Simulation summary

At the BLYP level, cubic Sr3AsSb in Pm-3m, No. 221 (at 2 GPa) shows a mean atomic volume of 39 Å3/atom.
According to PBEsol, monoclinic HfTiS4 in P21/m, No. 11 has a mean atomic volume of 18 Å3/atom.
In experiments on BaTiO3 (R3m), the volume is 12.83 Å³/atom (diffraction). At the PBEsol level, rhombohedral BaTiO3 in R3m shows a mean atomic volume of 13 Å3/atom.
According to r2SCAN, hexagonal Li2MgGa in P63/mmc, No. 194 has a mean atomic volume of 19 Å3/atom.
Measurements on unstrained CuGaS2 (I-42d) find a volume of 18.72 Å³/atom (diffraction). According to PET-MAD-S 1.6 (machine-learned potential), CuGaS2 in P3m1 (-1.5% biaxial strain in the (0001) plane) has a mean atomic volume of 18 Å3/atom.
Measurements on Ba2CoMoO6 (Fm-3m) find a volume of 13.22 Å³/atom (diffraction). At the PBE level, cubic Ba2CoMoO6 in Fm-3m, No. 225 shows a mean atomic volume of 13 Å3/atom.
According to PW91, cubic RbBiO3 in Pm-3m, No. 221 has a mean atomic volume of 16 Å3/atom.
According to LDA, rhombohedral rhenium hexachloride (ReCl6) in R-3, No. 148 (-2% [0001] uniaxial strain) (remark: doubtful) has a mean atomic volume of 21 Å3/atom.
At the r2SCAN level, ilmenite-type zinc metagermanate in R-3, No. 148 shows a mean atomic volume of 10 Å3/atom.
According to r2SCAN, WMoN2 in P-3m1 has a mean atomic volume of 10 Å3/atom.
At the MACE-MPA-0 (machine-learned potential) level, orthorhombic CuZn7O8 in Amm2, No. 38 shows a mean atomic volume of 12 Å3/atom.
According to GFN1-xTB (tight binding), B7N4P3 in R3m (-1.5% biaxial strain in the (0001) plane) has a mean atomic volume of 8 Å3/atom.
At the r2SCAN level, cubic Mg3CdO4 in Pm-3m, No. 221 ((001) plane strained biaxially by +2%) shows a mean atomic volume of 11 Å3/atom.
According to PET-MAD-S 1.6 (machine-learned potential), cubic Mo6AlSn in Pm-3, No. 200 has a mean atomic volume of 16 Å3/atom.
At the PBEsol level, ZrSn2PtTe8 in C2/m shows a mean atomic volume of 30 Å3/atom.
At the r2SCAN level, tetragonal InAlN2 in I-42d, No. 122 shows a mean atomic volume of 13 Å3/atom.